First-principles data

- boron nitride (P-6m2): HSE06 hybrid DFT theoretical minimum direct band gap 5.98 eV, density 1.70 g/cm³, ΔE vs. competing phases -1207 meV per atom; vs measured: BN (hexagonal (h-BN), P63/mmc): smallest direct gap 6.45 eV (film, doped, 300 K, photocurrent excitation spectroscopy); BN (phase not stated): density 2.25 g/cm³ (ceramic, 0 to 5% porosity)
- Ba3GaS4Cl (I4/mcm): HSE06 hybrid DFT theoretical minimum direct band gap 3.99 eV
- cubic cadmium peroxide (Pa-3): r2SCAN+rVV10 theoretical minimum direct band gap 1.95 eV
- PbPd(CO3)2 (P-1): B3LYP theoretical minimum direct band gap 3.92 eV, density 4.68 g/cm³
- ScGa3O6 (Pna21): r2SCAN meta-GGA theoretical minimum direct band gap 3.96 eV
- TiGeTe6 (C2/m): r2SCAN+rVV10 theoretical minimum direct band gap 0.64 eV
- lithium zinc orthogermanate (I-4m2): HSE06 hybrid DFT theoretical minimum direct band gap 4.96 eV
- HgTh2N2Se2 (P4_2/nmc): HSE06 hybrid DFT theoretical minimum direct band gap 1.75 eV, density 9.14 g/cm³, ΔE vs. competing phases 27 meV per atom
- LaCuGeTe3 (Cmcm): HSE06 hybrid DFT theoretical minimum direct band gap 1.31 eV
- lithium hexafluoroarsenate(V) (R-3): HSE06 hybrid DFT theoretical minimum direct band gap 8.39 eV
- Mg3Ga4Se4S5 (P-3m1): HSE06 hybrid DFT theoretical minimum direct band gap 2.41 eV
- titanium nitride fluoride (P4/nmm): HSE06 hybrid DFT theoretical minimum direct band gap 2.24 eV
- Na3IrH6 (P2_1/c): r2SCAN meta-GGA theoretical minimum direct band gap 3.64 eV
- BaBr2Cl4 (C2/m): HSE06 hybrid DFT theoretical minimum direct band gap 2.84 eV
- tricalcium divanadate (C2/m): HSE06 hybrid DFT theoretical minimum direct band gap 5.25 eV; vs measured: Ca3V2O8 (R3c): optical gap 3.5 eV (fundamental absorption boundary, optical absorption)
- BeHfF6 (R-3): rev-vdW-DF2 theoretical minimum direct band gap 7.52 eV
- Cs2P2S6 (Immm): HSE06 hybrid DFT theoretical minimum direct band gap 2.93 eV
- alpha-TeO2 (P41212): HSE06 hybrid DFT theoretical minimum direct band gap 4.26 eV, theoretical band gap with SOC 4.09 eV; vs measured: smallest direct gap 3.79 eV (alpha-TeO2 (paratellurite), powder, diffuse reflectance spectroscopy), optical gap 3.75 eV (α)
- rubidium auride (Fm-3m): HSE06 hybrid DFT theoretical minimum direct band gap 2.56 eV
- mercury(II) sulfate (Pmn2_1): HSE06 hybrid DFT theoretical minimum direct band gap 3.81 eV
- potassium pentafluorodistannate(II) (I4/mmm): HSE06 hybrid DFT theoretical minimum direct band gap 4.36 eV
- As8O11 (P1): HSE06 hybrid DFT theoretical minimum direct band gap 3.73 eV, density 3.51 g/cm³
- Rb3TeO3F3 (R3): HSE06 hybrid DFT theoretical minimum direct band gap 4.67 eV, theoretical band gap with SOC 4.67 eV
- (H3O)Ge2HBr2 (R3m): HSE06 hybrid DFT theoretical minimum direct band gap 1.09 eV